Calculated properties

InCo$_2$Sb (P2$_1$, monoclinic), +1.5% uniaxial strain along [001] by DFT-r2SCAN => longest Co bond length in the first coordination shell 3.322 Å, avg. transverse strain ε$_T$ -0.481 %
quartz-type germanium(IV) oxide, +1.5% biaxial strain in the (11-20) plane by CHGNet 0.3.0 (machine-learned potential) => mean atomic volume 14.6 Å^3/atom; vs lab value: unstrained GeO2 (P3221): volume = 13.53 Å³/atom (diffraction)
Al$_4$NPAs$_2$ (R3m, rhombohedral) by PET-OMat-S (machine-learned potential) (remark: without LO-TO splitting) => top zone-centre optical mode 671 cm⁻¹
CsMoF3 (Pm-3m) by DFT-PBEsol => ΔH$_f$ -1.79 eV per atom